DFT results

Ti3Co5 (space group Im-3m) by r2SCAN meta-GGA → density of states within about 0.2 eV of the Fermi level 0.606 states/eV per atom, spin polarisation near the Fermi level 62.69 %, largest spin moment on one atom 1.782 μB
NaMgAs (space group P4/nmm, No. 129) by GW (G0W0@PBE) → theoretical band gap 1.60 eV
orthorhombic MnNiGe by PET-OMat-S (machine-learned potential) → volume 13.0 Å³ per atom
ordered Si0.5Sn0.5 (space group P3m1, No. 156), +1.5% isotropic strain within the (0001) plane by GFN1-xTB (tight binding) → volume 27.5 Å³ per atom
FeGa3 (space group P42/mnm) by r2SCAN meta-GGA → lattice constant a 6.186 Å, lattice constant c 6.489 Å, density 7.090 g/cm³, mean distance to the nearest neighbour 2.352 Å, shortest distance from Fe to its first shell of neighbours 2.333 Å, longest distance from Fe to its first shell of neighbours 2.747 Å; vs observed: a = 6.267, c = 6.56 Å (tetragonal, powder XRD)
NdFeSi (space group P4/nmm, No. 129), -4.5% (001) biaxial strain, out-of-plane dimension fixed by DFT (PBE) (remark: doubtful) → mean distance to the nearest neighbour 2.500 Å, shortest distance from Nd to its first shell of neighbours 2.932 Å, longest distance from Nd to its first shell of neighbours 3.427 Å
CaSeO4 (space group P6222) by DFT (PBEsol) (remark: doubtful) → mean distance from the Se site to its 4 nearest neighbours 1.650 Å
Zr4GeAs7 (space group Pm, No. 6), cell parameters taken from Zr4GeSb7 by r2SCAN meta-GGA → density of states within about 0.4 eV of the Fermi level 0.285 states/eV per atom